Computed values

Formula & Symmetry & Case & experiment & Method & Remark & Result \\
\hline
Sn₂Ti₆O & No. 225 & - & - & r2SCAN+rVV10 & - & V/N 15.9 Å3/atom \\
Zr3SeS5 & R3 & - & - & r2SCAN+D3(BJ) & - & calculated smallest direct gap 1.558 eV \\
FeRbF₆ & No. 166 & lattice fixed to that of RbRuF₆ & - & HSE06 & - & minimum optical phonon frequency ω_min at the Γ point (imaginary modes negative) 19.07 cm^-1 \\
Al₂BaO₄ & No. 182 & - & volume 14.82 Å³/atom (diffraction) & r²SCAN & - & V/N 14.9 Å3/atom \\
kesterite-type SnZnCu₂S₄ & - & +3.6% biaxial strain in (001), no Poisson relaxation & - & HSE06 & - & calculated electronic band gap 1.26 eV \\
AlAu₂Ag₂ & No. 12 & - & - & PBEsol & - & calculated electronic band gap 0.00 eV \\
Ag₂CuZr & No. 119 & - & - & EAM (force field) & without LO-TO splitting & highest phonon wavenumber at q = 0 (without LO–TO splitting) 193 cm^-1 \\
InSc₂Lu₂N₅ & No. 160 & - & - & r²SCAN & - & me* 0.36 m_e \\